| crystal | space group | case | theory | result | experiment |
|---|---|---|---|---|---|
| CaAl2Se4 | Cccm | - | DFT-HSE06 | calculated band-gap energy 3.9 eV | - |
| monoclinic LaAcBe₂O₅ | Cc | - | DFT-r2SCAN | average volume per atom 12 Å^3/atom | - |
| trigonal SnB₂O₃F₂ | P31m | element: B, hole: whole | r2SCAN, with a whole hole | B K-edge E0 (first inflection, FCH) 195.7 eV; B K-edge first-peak energy with a full core hole 198.6 eV; absorption cross-section at the first B K-edge peak with a full core hole 18.640 Mb; energy of the strongest B K-edge peak (full core hole) 198.6 eV | - |
| orthorhombic SrSnSeS₂ | Pnma | - | HSE06+D3 | calculated minimum direct band gap 1.47 eV; bandgap calculated with spin–orbit coupling (SOC) 1.40 eV; calculated density 5.12 g/cm^3; energy above the convex hull of competing phases 11 meV/atom | - |
| Bi8Zr3Ti5O28 | P1 | - | r2SCAN, on the structure from r2SCANh, of the electrons alone, at long wavelengths | refractive index n (r2SCAN) 2.399; r2SCAN birefringence 0.031 | - |
| monoclinic Lu₅Th₃V₅WRe₂B₃₂ | Pm | - | DFT-r2SCAN | calculated density 9.13 g/cm^3; energy above the convex hull of competing phases 30 meV/atom; cohesive energy 6.63 eV per atom; total DOS at the Fermi energy 0.04 per eV per atom | - |
| rhombohedral Mg₂SiO₄ | R3̄ | - | DFT-HSE06 | heat of formation -2.9 eV per atom | Mg2SiO4 (Pnma): formation enthalpy = -2177 kJ/mol (298 K, Kubaschewski's thermochemical tables) |
| monoclinic BaYAlTiO₆ | Pc | - | MS2 | heat of formation -3.3 eV per atom | - |
| HfTi2TaN4 | P-6m2 | - | DFT-r2SCAN | calculated density 10.24 g/cm^3; energy above the convex hull of competing phases 84 meV/atom; cohesive energy 7.06 eV per atom; total DOS at the Fermi energy 0.33 per eV per atom | - |
| tetragonal MgCd₄S₅ | I4̄ | - | r2SCAN+rVV10 | heat of formation -1.0 eV per atom | - |
| monoclinic Ba₃MgAu₃ | C2/m | - | DFT-r2SCAN | heat of formation -0.7 eV per atom | - |
| cubic Pd₆ThO₈ | Fm3̄m | temperature: 300, mass of: Th, mass: 140.1 | Boltzmann equation in r2SCAN, with Th's mass set to 140.1 | average lattice thermal conductivity at 300 K (BTE, r2SCAN) with the atomic mass of one element changed 37.16 W/(m K); lattice thermal conductivity along the most conductive direction at 300 K (BTE, r2SCAN, atomic mass of one element changed) 37.16 W/(m K); lowest directional κL at 300 K (r2SCAN, phonon BTE, mass of one element altered) 37.16 W/(m K); ratio of κph along the most conductive direction to that along the least conductive at 300 K with one element assigned a different mass (Boltzmann transport, r²SCAN meta-GGA) 1.00; r2SCAN BTE isotope-pure κph at T = 300 K, averaged over directions, with one element assigned a different mass 41.94 W/(m K); average frequency-normalised phonon broadening at 300 K from Boltzmann transport in r2SCAN with a modified mass for one element 0.22 % | - |